{"compound": "HfInNaF₆", "space_group": "P312, trigonal", "system": "biaxially strained by +3% in the (101̄0) plane, cell otherwise fixed", "method": "r2SCAN meta-GGA", "electron effective mass [electron masses]": 0.76}
{"compound": "Ge₂MgSSe₂", "space_group": "P3̄m1, trigonal", "method": "r2SCAN meta-GGA", "remark": "without LO-TO splitting", "highest zone-center phonon [cm⁻¹]": 279}
{"compound": "SnFe₄C₂Se", "space_group": "P6̄m2, hexagonal", "system": "in the unit cell of V₄SnC₂Se", "method": "r2SCAN meta-GGA", "mean distance to the nearest neighbour [Å]": 2.197, "mean distance from the Fe site to its 3 nearest neighbours [Å]": 2.028}
{"compound": "Pt₂Zr₂Se₅Te₃", "space_group": "P3m1, trigonal", "system": "+2.4% biaxial strain parallel to (0001)", "method": "rMGGAC", "density of states within about 0.4 eV of the Fermi level [states/eV per atom]": 0.288}
{"compound": "CuFe3PtNi", "space_group": "Pm", "method": "DFT (PBEsol)", "density of states within about 0.2 eV of the Fermi level [states/eV per atom]": 0.886, "spin polarisation near the Fermi level [%]": -54.40, "largest spin moment on one atom [μB]": 2.606}
{"compound": "Ni₄Au₃", "space_group": "C2/m, monoclinic", "method": "r2SCAN meta-GGA", "mean distance from the Au site to its 12 nearest neighbours [Å]": 2.702}
{"compound": "Ir₈Re", "space_group": "I4/mmm, tetragonal", "method": "DFT (PBEsol)", "elastic constant C33 [GPa]": 650.0, "elastic constant C44 [GPa]": 293.8, "Poisson's ratio (Hill average)": 0.237, "longitudinal speed of sound in a polycrystal [km/s]": 5.639, "transverse speed of sound in a polycrystal [km/s]": 3.311, "elastic Debye temperature [K]": 452.5}
{"compound": "La₆P₂SbAs₃", "space_group": "Cm, monoclinic", "method": "r2SCAN meta-GGA", "formation energy [eV per atom]": -1.77}
{"compound": "HgB₂C₈N₈", "space_group": "P3̄m1, trigonal", "system": "at a pressure of 1 GPa", "method": "HSE06+D3", "change in volume [%]": -4.884}
{"compound": "Pt₄NbSSe₉", "space_group": "P3m1, trigonal", "method": "r2SCAN+rVV10", "volume [Å³ per atom]": 21.7}
{"compound": "Pt₅HfY₄", "space_group": "P4/mmm, tetragonal", "method": "TASK", "calculated band gap [eV]": 0.00}
{"compound": "Zr₄P₃O", "space_group": "Cmmm, orthorhombic", "system": "+2.4% [001]/[010] shear strain", "method": "DFT (PBEsol)", "density of states within about 0.2 eV of the Fermi level [states/eV per atom]": 0.515, "energy relative to the unstrained cell [meV/atom]": 1.428, "shear stress [GPa]": 1.190}
{"compound": "Cs2MnF6", "space_group": "P-3m1", "system": "+1% biaxial strain in the (0001) plane", "method": "DFT (PBEsol)", "remark": "doubtful", "electron effective mass [electron masses]": 9.32}
{"compound": "CuRhCa₃", "space_group": "P2₁/m, monoclinic", "method": "PET-OMAD-S (machine-learned potential)", "remark": "without LO-TO splitting", "highest zone-center phonon [cm⁻¹]": 244}
{"compound": "sinoite (Si₂N₂O)", "method": "SevenNet-0 (machine-learned potential)", "volume [Å³ per atom]": 12.2, "expt.": "volume = 11.81 Å³/atom (diffraction)"}
{"compound": "Ni₃Fe₄Mn", "space_group": "Pmm2, orthorhombic", "method": "MACE-MPA-0 (machine-learned potential)", "shear modulus (Hill average) [GPa]": 78.18, "Young's modulus (Hill average) [GPa]": 199.1, "Poisson's ratio (Hill average)": 0.273, "longitudinal speed of sound in a polycrystal [km/s]": 5.510, "transverse speed of sound in a polycrystal [km/s]": 3.079, "elastic Debye temperature [K]": 452.9}
{"compound": "MgCd5Se3Te3", "space_group": "Pm", "method": "DFT-LDA", "remark": "doubtful: it includes the strain energy of another functional's geometry", "formation energy [eV per atom]": -0.51}
{"compound": "RbNaIrF6", "space_group": "P312", "method": "DFT-LDA", "volume [Å³ per atom]": 17.0}
{"compound": "Bi₂CuAuO₂Se₂", "space_group": "P4̄m2, tetragonal", "method": "DFT (PBEsol)", "remark": "without LO-TO splitting", "highest zone-center phonon [cm⁻¹]": 412}
{"compound": "In2BSbAs2", "space_group": "Imm2", "system": "+1% uniaxial strain along [100]", "method": "HSE06 hybrid DFT", "calculated band gap [eV]": 0.00}
{"compound": "Nb₂La₂BaO₉", "space_group": "I4/mmm, tetragonal", "method": "HSE06 hybrid DFT", "lattice constant a [Å]": 3.971, "lattice constant c [Å]": 25.09, "density [g/cm³]": 6.254, "mean distance to the nearest neighbour [Å]": 2.116, "shortest distance from O to its first shell of neighbours [Å]": 1.825, "longest distance from O to its first shell of neighbours [Å]": 2.343}
{"compound": "Co₃Hf₂Y₂", "space_group": "R3̄m, rhombohedral", "method": "SevenNet-0 (machine-learned potential)", "remark": "doubtful: it relaxed to a cell whose proportions differ from the given one's by over 8%", "volume [Å³ per atom]": 20.4}
{"compound": "SnLa₂CaO₆", "space_group": "R3̄, rhombohedral", "method": "DFT (PBEsol)", "hole mass (harmonic mean over directions) [m_e]": 1.308}
{"compound": "CoCu3Ni4", "space_group": "P4/mmm", "method": "DFT (PBEsol)", "density of states within about 0.2 eV of the Fermi level [states/eV per atom]": 1.006, "spin polarisation near the Fermi level [%]": -37.53, "largest spin moment on one atom [μB]": 1.752}
{"compound": "SnCd₃S₃Te", "space_group": "Amm2, orthorhombic", "method": "r2SCAN meta-GGA", "volume [Å³ per atom]": 23.9}
{"compound": "Au₂Ag₄Pd₃Mn₂", "space_group": "C2/m, monoclinic", "system": "ferromagnetically ordered", "method": "r2SCAN+rVV10", "density of states within about 0.4 eV of the Fermi level [states/eV per atom]": 0.334, "spin polarisation near the Fermi level [%]": -17.63, "largest spin moment on one atom [μB]": 4.378}
{"compound": "Sn2SiGe2", "space_group": "Cm", "method": "DFT (PBEsol)", "volume [Å³ per atom]": 26.5}
{"compound": "NiAl₂Mn₂Co₃", "space_group": "P4̄m2, tetragonal", "method": "WC", "density of states within about 0.2 eV of the Fermi level [states/eV per atom]": 0.440, "spin polarisation near the Fermi level [%]": 58.74, "largest spin moment on one atom [μB]": 2.759}
{"compound": "RuIn₂", "space_group": "P4/mmm, tetragonal", "method": "r2SCAN meta-GGA", "volume [Å³ per atom]": 21.1}
{"compound": "WScN₃", "space_group": "Pmc2₁, orthorhombic", "method": "DFT (PBEsol)", "volume [Å³ per atom]": 11.7}
{"compound": "La₂GeBr₂", "space_group": "P3̄m1, trigonal", "method": "rev-vdW-DF2", "density [g/cm³]": 5.121, "mean distance to the nearest neighbour [Å]": 3.071, "lattice constant a [Å]": 4.404, "lattice constant c [Å]": 9.851, "mean distance from the Ge site to its 6 nearest neighbours [Å]": 3.060}
{"compound": "FeMn₅Co₆", "space_group": "C2/m, monoclinic", "method": "MACE-MPA-0 (machine-learned potential)", "bulk modulus [GPa]": 89}